1. (11-20)-oriented In<sub>3</sub>P<sub>2</sub>As surface in No. 156, slab thickness = 4.2 Å: HSE06@PBE E<sub>vac</sub> − E<sub>VBM</sub> 5.61 eV
2. (11-20)-oriented Hg<sub>2</sub>MgSTe<sub>2</sub> surface in No. 156, slab thickness = 4.5 Å: DFT-PBEsol E<sub>vac</sub> − E<sub>VBM</sub> 5.48 eV
3. ordered GaSe<sub>0.75</sub>S<sub>0.25</sub>, 2D sheet: hybrid DFT (HSE06) (remark: doubtful) E<sub>vac</sub> − E<sub>VBM</sub> 6.50 eV
4. (100)-oriented rutile titanium dioxide surface, slab thickness = 4.6 Å: DFT (r2SCAN) E<sub>vac</sub> − E<sub>VBM</sub> 8.39 eV [experiment: TiO2 (P42/mnm): ionisation energy = 7.36 eV (single crystal, (001) face, photoelectron spectroscopy)]
5. (11-20)-oriented PdCs<sub>2</sub>C<sub>2</sub> surface in No. 164, slab thickness = 5.7 Å: DFT-PBE E<sub>vac</sub> − E<sub>VBM</sub> 1.55 eV
6. (100)-oriented ordered In<sub>0.6</sub>Al<sub>0.4</sub>As surface in No. 44, slab thickness = 4.2 Å: HSE06@PBE E<sub>vac</sub> − E<sub>VBM</sub> 5.71 eV
7. (110)-oriented chalcopyrite magnesium silicon nitride surface, slab thickness = 6.5 Å: HSE06@PBE E<sub>vac</sub> − E<sub>VBM</sub> 6.16 eV
8. (10-10)-oriented thallium bismuth telluride surface in No. 166, slab thickness = 6.6 Å: DFT-PBE E<sub>vac</sub> − E<sub>VBM</sub> 4.41 eV
9. (11-20)-oriented ordered Hg<sub>0.4</sub>Zn<sub>0.6</sub>S<sub>0.8</sub>Se<sub>0.2</sub> surface in No. 160, slab thickness = 7.9 Å: DFT (r2SCAN) E<sub>vac</sub> − E<sub>VBM</sub> 6.06 eV
10. (100)-oriented ordered Mg<sub>0.4</sub>Cd<sub>0.2</sub>Hg<sub>0.4</sub>S surface in No. 119, slab thickness = 8.2 Å: PBE+D3 (remark: doubtful: the cells may differ in a second way, such as a distortion that only some of them made, so their differences needn't come from the stated change) E<sub>vac</sub> − E<sub>VBM</sub> 5.74 eV
11. (11-20)-oriented Al<sub>3</sub>GaN<sub>3</sub>P surface in No. 156, slab thickness = 5.0 Å: DFT (r2SCAN) E<sub>vac</sub> − E<sub>VBM</sub> 5.32 eV
12. zinc-blende SiGe in F-43m, (110) surface, 21.8 Å film, hydrogen-capped: WC E<sub>vac</sub> − E<sub>VBM</sub> 4.38 eV